r²SCAN gives a (100) film of TiSi (about 11 Å thick, with Nb for the outermost Ti) a work function φ of 3.7 eV.
HSE predicts that an isolated sheet of SnGeS2Te2 (remark: doubtful: this k-mesh is coarse for a metal) has a work function φ of 5.2 eV.
BLYP gives the (001) ReSTe surface in F-43m (slab thickness = 15.3 Å) a work function φ of 4.4 eV.
r²SCAN predicts that the (11-20) surface of delafossite PdCoO2 in R-3m (7.0 Å film) has a work function φ of 4.7 eV. Experimentally, PdCoO2 (R-3m) has a work function of 7.8 eV (single crystal, (0001) face, scanning tunnelling microscopy).
GGA-PBE predicts that the (110) surface of B2 PdCu in Pm-3m (6.4 Å film) has a work function φ of 5.0 eV.
GGA-PBE predicts that the (001) WTi surface in P2_1/m (slab thickness = 10.3 Å) has a work function φ of 2.8 eV.
PBE+D4 predicts that the (110) surface of fluorite-type Al2Cu in Fm-3m (8.1 Å film) has a work function φ of 4.7 eV.
GGA-PBEsol predicts that the (100) surface of VReSi4 in C2/m (15.3 Å film) has a work function φ of 4.5 eV.
GGA-PBEsol gives the (100) Al4ZnNi surface in I422 (slab thickness = 15.1 Å) a work function φ of 4.3 eV.
GGA-PBEsol predicts that a (100)-oriented slab of Ag2Sc (roughly 7 angstroms thick) has a work function φ of 3.7 eV.
GGA-PBEsol gives the (100) TiZrSi2 surface in Pmn2_1 (slab thickness = 3.7 Å) a work function φ of 4.1 eV.
RPBE gives a (10-10)-oriented slab of CuSn (thickness of about 11 Å, with substitution of the outermost Sn by Bi) a work function φ of 3.8 eV.